{"compound": "GeIrMoSi", "space_group": "Pmm2", "system": "at 6 GPa", "method": "GGA-PBE", "volume [Å³ per atom]": 13.9}
{"compound": "VReSe4", "space_group": "P-3m1", "system": "at 0.5 GPa", "method": "rev-vdW-DF2", "volume [Å³ per atom]": 19.6}
{"compound": "O3SrTi", "space_group": "P4mm", "method": "revPBE+U", "volume [Å³ per atom]": 12.6, "observed": "O3SrTi (Pm-3m): volume = 11.91 Å³/atom (diffraction)"}
{"compound": "TiSiO4", "space_group": "F-43m", "method": "GGA-PBEsol", "volume [Å³ per atom]": 20.6}
{"compound": "CNb", "space_group": "P6_3/mmc", "method": "PET-OMAD-S (machine-learned potential)", "volume [Å³ per atom]": 11.4, "observed": "CNb (Fm-3m): volume = 11.16 Å³/atom (diffraction)"}
{"compound": "antifluorite Na2Se", "system": "+2% biaxial strain in the (110) plane", "method": "DFT-LDA", "volume [Å³ per atom]": 25.4, "observed": "unstrained Na2Se (Fm-3m): volume = 26.31 Å³/atom (diffraction)"}
{"compound": "4H-Ge", "method": "DFT-LDA", "volume [Å³ per atom]": 21.8, "observed": "Ge (Fd-3m): volume = 22.63 Å³/atom (diffraction)"}
{"compound": "BAlN2", "space_group": "P-6m2", "method": "SevenNet-l3i5+D3(BJ) (machine-learned potential)", "volume [Å³ per atom]": 10.1}
{"compound": "LaBiAl2O6", "space_group": "P4/mmm", "method": "GGA-PBE", "volume [Å³ per atom]": 11.0}
{"compound": "Ni", "space_group": "I4/mmm", "method": "GGA-PBE", "volume [Å³ per atom]": 10.8, "observed": "Ni (Fm-3m): volume = 10.94 Å³/atom (293 K, diffraction)"}
{"compound": "CNTa2", "space_group": "P-6m2", "method": "SevenNet-0 (machine-learned potential)", "volume [Å³ per atom]": 11.3}
{"compound": "IrNi3Si4", "space_group": "Pm", "system": "-2% biaxial strain in the (100) plane", "method": "GFN1-xTB (tight binding)", "remark": "doubtful: it relaxed to a cell whose proportions differ from the given one's by over 8%", "volume [Å³ per atom]": 14.0}